MgPd5 (Cmmm), +1.2% biaxial strain in the (001) plane | EAM (force field) | volume 15.7 Å³/atom
GeBi2Te4 (R-3m), at 1.5 GPa | LDA (remark: without LO-TO splitting) | maximum zone-center phonon frequency (no LO-TO splitting) 157 cm^-1 [experiment: GeBi2Te4 (R-3m) at ambient pressure: highest zone-centre phonon 152 cm⁻¹ (single crystal, 300 K, Raman scattering)]
BAsO4 (F-43m) | HISS+SOC | calculated direct gap Eg,dir 7.372 eV
LaZrCo2Si2 (P-3m1), -3% biaxial strain in the (0001) plane | GGA-PBEsol (remark: without LO-TO splitting) | maximum zone-center phonon frequency (no LO-TO splitting) 370 cm^-1
CaAl2S4 (R-3m), +3% shear strain between [1-100] and [0001] | DD-PBE0 | calculated band gap 3.28 eV [experiment: CaAl2S4 (Fddd): optical gap 4.83 eV (at 13 K, by optical absorption, on a single crystal)]
beta-GaSe, at 1 GPa | GW (G0W0 from HSE06) | calculated direct gap Eg,dir 2.441 eV [experiment: GaSe (P63/mmc) at ambient pressure: smallest direct gap 1.97 eV (powder, diffuse reflectance)]
CaZr2SeO8 (Cmmm) | MS-B86bl | volume 12.5 Å³/atom
ordered BeZnS0.5Te1.5 (Pm) | PET-OMat-S (machine-learned potential) | Hill shear modulus 31.34 GPa | isotropic Young's modulus in the Voigt–Reuss–Hill (VRH) scheme 78.66 GPa | isotropic Poisson ratio (VRH) 0.255 | polycrystalline longitudinal sound velocity 4.393 km/s | vt (polycrystal) 2.520 km/s | θD^el 290.1 K
BeCu2I4 (I-42m) | GFN1-xTB (tight binding) | θD^el 179.1 K
NaCl-type GaN | r²SCAN | largest normal-mode wavenumber at the simulation cell's Brillouin-zone center 600.6 cm^-1
CsLi2Cl2I (P21/m) | DD-RSH-CAM | calculated direct gap Eg,dir 7.774 eV
Hf2Zr2P (P-3m1) | r²SCAN | lowest optical-branch frequency at the BZ center (negative for an imaginary mode) 61.70 cm^-1
ordered Ga0.75Al0.25Sb (P-43m), at 8 GPa | r2SCANh | calculated direct gap Eg,dir 1.363 eV
K2PbI4 (C2/m) | HSE | volume 45.3 Å³/atom
wurtzite AlP (P6_3mc) | r²SCAN | volume 20.5 Å³/atom
Fr2AgGaF6 (Fm-3m), +1.5% biaxial strain in the (111) plane, other dimensions held | GGA-PBEsol | strain energy 2.535 meV atom⁻¹ | average in-plane stress (tensile positive) 1.486 GPa
Al3NP2 (Imm2), at 5 GPa | B1WC | calculated band gap 1.01 eV
RbLi2As (R-3m) | PET-MAD-S 1.6 (machine-learned potential) | bulk elastic modulus 20 GPa
Ta2PtPd (Cmmm), +1% biaxial strain in the (001) plane | HSEsol | volume 15.9 Å³/atom
ordered AgIn0.5Al0.5O2 (P-3m1), on the lattice of Ag2InGaO4 | r2SCANh | calculated direct gap Eg,dir 2.746 eV
MgAgSeSO6 (Cm) | LDA | electronic density of states near the Fermi level (within about 0.4 eV) 0.276 states/eV per atom
CaHgZnS3 (P3m1) | GGA-PBEsol | me* 0.12 m0
BaZn2Al2 (P4/mmm) | GGA-PBEsol | volume 21.5 Å³/atom
YCuOTe (P4/nmm) | r²SCAN | lowest optical-branch frequency at the BZ center (negative for an imaginary mode) 65.93 cm^-1
Cd2SnS4 (I-42m) | GGA-PBEsol | C33 39.55 GPa | C44 21.81 GPa | largest normal-mode wavenumber at the simulation cell's Brillouin-zone center 341.4 cm^-1 | isotropic Poisson ratio (VRH) 0.293 | polycrystalline longitudinal sound velocity 3.213 km/s | vt (polycrystal) 1.738 km/s
NaLi2AgI4 (I-42m) | mBEEF | volume 36.0 Å³/atom
NbPd2 (Immm) | TM | volume 15.4 Å³/atom
BaCuSi2 (R-3m) | r²SCAN (remark: doubtful) | mean magnitude of the group velocity on the Fermi surface 6.202 10⁵ m/s
Ag2Ge4Sb5As (Cm) | optB88-vdW (remark: doubtful: it includes the strain energy of another functional's geometry) | E_f 0.13 eV/atom
BaCdBiBr (R-3m) | PET-OMAD-S (machine-learned potential) | E_f -1.11 eV/atom
LiSrAs (P4/nmm) | GAM | lowest optical-branch frequency at the BZ center (negative for an imaginary mode) 81.38 cm^-1
LaGe (Pnma), on the lattice of ZrGe | HISS | electronic density of states near the Fermi level (within about 0.2 eV) 0.562 states/eV per atom